DFT results

Q: What does r2SCAN give for the (100) facet of ZrPtSi2 (Pmn21) (film 6.1 angstroms in thickness) (remark: doubtful: it includes the strain energy of another functional's geometry)?
A: The surface energy is 1.25 J/m².

Q: What does PBEsol give for ScNi6C2Te2 (Pm)?
A: The lattice constant a is 6.442 Å, the lattice constant b is 3.600 Å, the lattice constant c is 7.035 Å, the density is 7.141 g/cm³, the mean distance to the nearest neighbour is 2.019 Å and the β of the conventional cell is 105.4 °.

Q: What does PBEsol give for Ruddlesden–Popper Li2SrNb2O7 (Cmcm)?
A: The lattice constant a is 17.96 Å, the lattice constant b is 5.584 Å, the lattice constant c is 5.571 Å, the density is 4.747 g/cm³, the mean distance to the nearest neighbour is 2.001 Å and the mean distance from Sr to its 12 nearest neighbours is 2.757 Å.
Measurements on Li2SrNb2O7 (Cmcm) find a = 18.007, b = 5.598, c = 5.592 Å (diffraction, on the paper's own axes).

Q: What does PET-OMat-S (machine-learned potential) give for KLaAl8 (C2/m)?
A: The formation energy is -0.16 eV per atom.

Q: What does PBEsol give for Au at the Mg position (Au_Mg) in Mg2Ag5 (Immm) (with 10% gold)?
A: The density of states within about 0.4 eV of the Fermi level is 0.279 states/eV per atom.

Task: estimate the PBE result for the (110) surface of GeSiO4 (C2221) (10.0 Å film) (remark: doubtful: it includes the strain energy of another functional's geometry).
Answer: surface energy 1.11 J/m²

Q: What does AM05 give for the (10-10) facet of NiCuSb2 (P-3m1) (film 7.0 angstroms in thickness)?
A: The surface energy is 0.93 J/m².

Task: estimate the SevenNet-0 (machine-learned potential) result for Zn substituting for In (site 1 of 4) in Au2In2SnSb (Pmm2) (1 in 8).
Answer: substitution energy 0.08 eV

Q: What does r2SCAN give for Cd3ZnTe4 (P-43m)?
A: The volume is 33.2 Å³ per atom.

Task: estimate the PBE0@PBE result for Na2PtH6 (Fm-3m).
Answer: calculated smallest direct gap 6.114 eV

Q: What does PBE give for Cd2SeTe (P3m1)?
A: The lattice constant a is 4.530 Å and the lattice constant c is 7.413 Å.

Q: What does r2SCAN give for HfNbCN (P-6m2)?
A: The density of states within about 0.4 eV of the Fermi level is 0.155 states/eV per atom.

Task: estimate the PBEsol result for Rb2CO3 (P63/mcm).
Answer: formation energy -1.75 eV per atom
Measurements on Rb2CO3 (P21/c) find a formation enthalpy of -1136 kJ/mol (298 K).

Q: What does PBE give for HfTi2N3 (P-3m1)?
A: The lattice constant a is 3.084 Å and the lattice constant c is 15.03 Å.

Task: estimate the PBE result for BaSrH3NO6 (P-6).
Answer: mean electron effective mass 3.13 electron masses

Task: estimate the PBEsol+D3(BJ) result for a neutral O interstitial in InAlN2 (I-42d) (32-atom cell, from the pure elements) (remark: doubtful: it includes the strain energy of another functional's geometry).
Answer: formation energy 0.97 eV

Task: estimate the PBEsol result for C substituting for Al in Re3Al (Cmcm) (1 in 6).
Answer: density of states within about 0.4 eV of the Fermi level 0.663 states/eV per atom

Task: estimate the r2SCAN result for Be2CdZnTe2Se2 (Cm).
Answer: calculated band gap 1.83 eV

Task: estimate the PBE result for a neutral Zn vacancy (V_Zn) (site 3 of 5) in Mg2Zn5O7 (R3m) (42-atom cell, chemical potentials of the pure elements).
Answer: formation energy 5.33 eV

Task: estimate the HSE06@PBE result for the (010) facet of ordered GaP0.25As0.25Sb0.5 (Cm) (film 8.3 angstroms in thickness).
Answer: calculated band gap 1.36 eV

Task: estimate the PBEsol result for the (001) facet of ZrAs2 (Pnma) (film 18.0 angstroms in thickness).
Answer: surface energy 1.49 J/m²

Q: What does PBEsol give for C at the N position (C_N) (site 3 of 6) in ordered Ga0.5Al0.5N (P1) (1 out of 12) (remark: doubtful: it relaxed to a cell whose proportions differ from the given one's by over 8%)?
A: The net spin moment of the cell is 0.856 μB and the largest spin moment on one atom is 0.227 μB.

Q: What does PBEsol give for a (11-20) film of ScYN2 (thickness ≈ 8 Å, Al substituted for the outermost Sc)?
A: The electron affinity is 1.98 eV.

Task: estimate the PBEsol result for the (110) facet of zinc-blende GaP (film 11.5 angstroms in thickness).
Answer: surface energy 0.89 J/m²
In experiments on it, the surface energy is 1.9 J/m² (zinc-blende, (110) face).